Simulation summary

According to WC, CaPbSn2O6 [Pmm2] has a calculated smallest direct gap of 1.895 eV.

At the r2SCAN level, monoclinic lanthanum tantalum niobium oxide (La2TaNbO8) [P2, no. 3] (with the lattice vectors of Lu2TaNbO8) shows a calculated smallest direct gap of 4.320 eV.

At the HSE06@PBE level, monoclinic KNaH2Se2 [Pm, no. 6] shows a calculated smallest direct gap of 3.175 eV.

According to HSE06@PBE, monoclinic magnesium zinc oxide (MgZn2O3) [Cm, no. 8] (ε_biax = +1.5% in the (001) plane) has a calculated smallest direct gap of 3.413 eV. In experiments on MgZn2O3 (alloy, P63mc), the band gap is 3.99 eV (film, optical transmission).

At the PBEsol level, a 2D slab of platinum ditelluride shows a calculated smallest direct gap of 1.076 eV.

According to PBE0@PBE, InGa3O6 [Pc] has a calculated smallest direct gap of 4.367 eV. Experiment gives In0.5Ga1.5O3 (alloy, monoclinic beta-Ga2O3 type (dominant), C2/m) a band gap of 4.55 eV (film).

According to HSE06@PBE, trigonal SrGaSiH [P3m1, no. 156] has a calculated smallest direct gap of 1.777 eV.

At the HSE06@PBE level, monoclinic ZrGeSi2O8 [C2/m, no. 12] (under 8 GPa) shows a calculated smallest direct gap of 5.234 eV.